Calculated properties

When fluorite CdF2 (space group Fm-3m) (-1.5% uniaxial strain along [111]) is calculated with rSCAN, the computed energy band gap is 3.60 eV. As measured, unstrained CdF2 (cubic fluorite, Fm-3m) has a band gap of 8.0 eV. We ran rSCAN on SnGeSi (space group P-3m1, No. 164) (+4.5% biaxial strain in (0001), no Poisson relaxation) and found that its DOS within ~0.2 eV of E_F is 0.049 states/eV per atom. We ran GGA-PBEsol on Sr2AlTaO6 (space group P4/mmm, No. 123) and found that its lowest zone-centre optic mode frequency (negative when imaginary) is 81.50 cm-1. We ran HSE06 on PdIrGeSi (space group P4mm, No. 99) and found that its computed energy band gap is 0.00 eV. When Zr2Ti3VO2 (space group Imm2, No. 44) (-3.6% axial strain in the [010] direction) is calculated with GGA-PBEsol (remark: without LO-TO splitting), the ω_max(Γ) is 565 cm-1. We ran HSE06 on CaAg2 (space group Imma, No. 74) ((010)-plane biaxial strain: -3%) and found that its cell volume per atom is 23.1 Å^3/atom. In experiments on unstrained CaAg2 (Imma), the volume is 23.05 Å³/atom (diffraction). We ran SCAN on SrAlPt2Sn (space group I-4m2, No. 119) and found that its ΔE_f is -1.04 eV atom⁻¹. When MoB3 (space group R-3m) is calculated with HSE03, the computed energy band gap is 0.00 eV. We ran GGA-PBEsol on ordered Ge0.25Si0.75 (space group P3m1, No. 156) (+2.4% biaxial strain in (0001), no Poisson relaxation) and found that its strain energy is 15.79 meV/atom and its mean in-plane stress (negative in compression) is 4.871 GPa. We ran HSE06 on In3GaP3As (space group Pm, No. 6) ((001)-plane biaxial strain: -0.75%) and found that its computed minimum direct band gap is 1.220 eV, its strain energy is 1.243 meV/atom and its mean in-plane stress (negative in compression) is -1.071 GPa. We ran LDA on WRuCoPd (space group Pmmm, No. 47) and found that its computed energy band gap is 0.00 eV. When YLaPdCu (space group F-43m, No. 216) (in the unit cell of YScPdCu) is calculated with MS1, the DOS within ~0.2 eV of E_F is 0.659 states/eV per atom and the Fermi-surface average of v_F is 4.671 10⁵ m/s. We ran SCAN+rVV10 on Mn3FeRu2Ni3Ga3 (space group Imm2, No. 44) and found that its DOS within ~0.4 eV of E_F is 0.508 states/eV per atom, its DOS spin polarization near E_F is 64.98 % and its largest on-site spin moment is 3.408 Bohr magnetons. When GeAs2STe3 (space group R3m) (on the lattice of GeSb2STe3) is calculated with r²SCAN+rVV10, the lowest zone-centre optic mode frequency (negative when imaginary) is -82.70 cm-1. When KNa3C4N4 (space group Pm, No. 6) is calculated with GGA-PBEsol, the ΔE_f is -0.11 eV atom⁻¹. When Ca2CdAsSb (space group Cmc2_1, No. 36) is calculated with LDA, the ΔE_f is -0.93 eV atom⁻¹. We ran GGA-PBEsol on KRb3Pt2H4 (space group P-4m2) (-2.4% uniaxial strain along [100]) (remark: without LO-TO splitting) and found that its ω_max(Γ) is 2009 cm-1. We ran r²SCAN on Ba2YZrO6 (space group C2/m, No. 12) ((001)-plane biaxial strain: -2.4%) and found that its lowest zone-centre optic mode frequency (negative when imaginary) is 70.45 cm-1. We ran GGA-PBEsol on MgLa2Zn3Al4 (space group P-4m2, No. 115) and found that its lowest zone-centre optic mode frequency (negative when imaginary) is 80.51 cm-1, its basal-plane resistivity due to electron-phonon scattering at 300 K is 18.24 μΩ·cm, its ρ_c (phonon-limited, 300 K) is 38.09 μΩ·cm, its electron-phonon interaction constant lambda is 0.301 and its electron mean free path at 300 K is 9.696 nm. We ran GGA-PBEsol on In3N2As (space group Cm, No. 8) and found that its DOS within ~0.4 eV of E_F is 0.093 states/eV per atom. We ran GGA-PBEsol on KLi2As (space group R-3m, No. 166) and found that its Debye temperature from elastic wave velocities is 303.5 K. When BaIrAs2 (space group R-3m, No. 166) is calculated with r²SCAN+SOC, the cell volume per atom is 22.7 Å^3/atom. When CaCu5Si (space group P4/mmm, No. 123) is calculated with HSE12s, the DOS within ~0.2 eV of E_F is 0.261 states/eV per atom. We ran SG4 on FrScSe2 (space group P6_3/mmc, No. 194) and found that its ΔE_f is -1.51 eV atom⁻¹.